First-principles data

We ran spline MEAM (force field) on hexagonal close-packed molybdenum and found that its V/N is 15.3 Å3/atom. In experiments on Mo (Im-3m), the volume is 15.57 Å³/atom (diffraction).

We ran GGA-PBEsol on Cu2YGaS4 in I-4 and found that its crystallographic density D$_x$ is 4.197 g/cm^3, its nearest-neighbor distance averaged over all atoms is 2.338 angstrom, its a-axis lattice constant is 5.391 angstrom, its c lattice constant is 11.27 angstrom and its mean distance d$_{avg}$ of the 4 nearest atoms from the Y site is 2.588 angstrom.

When Ba$_2$CaAs$_2$ in #36 is calculated with GLLB-SC, the calculated band-gap energy is 2.15 eV.

We ran r²SCAN on Al2AsSb in P3m1 (-3% biaxial strain in the (0001) plane) and found that its calculated direct gap E$_g$,dir is 1.001 eV.

We ran PET-OMat-S (machine-learned potential) on HfVMo$_2$ in #10 (remark: without LO-TO splitting) and found that its maximum zone-center phonon frequency (no LO-TO splitting) is 257 cm-1.

When Li$_2$TaNbS$_6$ in #146 is calculated with PET-OMat-S (machine-learned potential), the formation energy from the elements is -0.94 eV per atom.

We ran GGA-PBEsol on V$_2$SeS in #59 ((010) in-plane biaxial strain of -0.8%) and found that its longest S bond length in the first coordination shell is 2.316 angstrom and its strain perpendicular to the (010) plane is 0.561 %.

We ran rev-vdW-DF2 on SnGeTe$_2$ in #11 and found that its formation energy from the elements is -0.18 eV per atom.

When Ba2HfVO6 in P4/mmm is calculated with PET-OMat-S (machine-learned potential) (remark: without LO-TO splitting), the maximum zone-center phonon frequency (no LO-TO splitting) is 710 cm-1.

When Mo$_2$GaC MAX phase is calculated with GGA-PBE, the near-Fermi-level density of states (DOS, window half-width ≈ 0.2 eV) is 0.588 states/eV per atom.

We ran GGA-PBE on WMoO$_6$ in #38 (shear strain of +2.25% between the [010] and [001] directions) and found that its calculated direct gap E$_g$,dir is 1.563 eV.

When NbW$_2$MoS$_8$ in #25 is calculated with GGA-PBE, the calculated band-gap energy is 0.00 eV.

When MgS$_2$ in #194 is calculated with r²SCAN (remark: without LO-TO splitting), the maximum zone-center phonon frequency (no LO-TO splitting) is 520 cm-1.

We ran LDA (VWN) on AuInCl$_4$ in #12 (at p = 1 GPa) (remark: doubtful) and found that its harmonic mean of the directional hole effective masses is 2.764 m_e.

We ran r²SCAN on Na3SbS4 in I-43m (at 2 GPa) and found that its harmonic mean of the directional hole effective masses is 0.902 m_e and its temperature of fusion (T$_{fus}$) is 997.9 K. When Na3SbS4 (I-43m) at ambient pressure is measured, the melting point is 894 K (DSC).

We ran r²SCAN on L12-ordered Fe$_3$Pt ((001) in-plane biaxial strain of +2%) and found that its near-Fermi-level density of states (DOS, window half-width ≈ 0.2 eV) is 0.740 states/eV per atom, its mean carrier speed at the Fermi energy is 3.504 10⁵ m/s, its spin polarization near the Fermi level is -62.94 %, its maximum atom-resolved spin moment is 3.071 Bohr magnetons, its energy difference ΔE with respect to the unstrained lattice is -11.86 meV per atom and its mean in-plane stress σ$_∥$ (positive = tensile) is -3.775 GPa. Experimentally, unstrained Fe3Pt (Pm-3m) has an ordered moment of 2.7 μB (for Fe).

When Ni$_2$Ga$_6$B$_4$O$_{17}$ in #8 is calculated with r²SCAN, the net magnetization is 0.14 μB/atom.

We ran GGA-PBEsol on Ti$_3$VC$_2$N$_2$ in #8 ((001) in-plane biaxial strain of -3.6%) and found that its a-axis lattice constant is 9.545 angstrom, its cell length b is 2.865 angstrom, its c lattice constant is 5.259 angstrom, its crystallographic density D$_x$ is 5.781 g/cm^3, its nearest-neighbor distance averaged over all atoms is 2.034 angstrom and its distance from vanadium to the closest atom in its first coordination shell is 2.009 angstrom.

When MoWSe$_4$ in #164 is calculated with GFN1-xTB (tight binding), the V/N is 19.3 Å3/atom.

When GeSi3O8 in C2 is calculated with PET-OMat-S (machine-learned potential), the V/N is 15.3 Å3/atom.

When CuAu-type LiBi is calculated with GGA-PBE (remark: doubtful), the near-Fermi-level density of states (DOS, window half-width ≈ 0.2 eV) is 0.337 states/eV per atom.

We ran GGA-PBEsol on MnCuB$_8$ in #12 and found that its net magnetization is 0.05 μB/atom.

We ran MACE-MPA-0 (machine-learned potential) on BaNbO2S in P4/mmm and found that its formation energy from the elements is -2.29 eV per atom.

We ran DFT-LDA on AgTe3 in Im-3m (+1.5% uniaxial strain along [111], other dimensions held) and found that its energy difference ΔE with respect to the unstrained lattice is 1.599 meV per atom and its σ$_{uniaxial}$ (tensile > 0) is 1.268 GPa.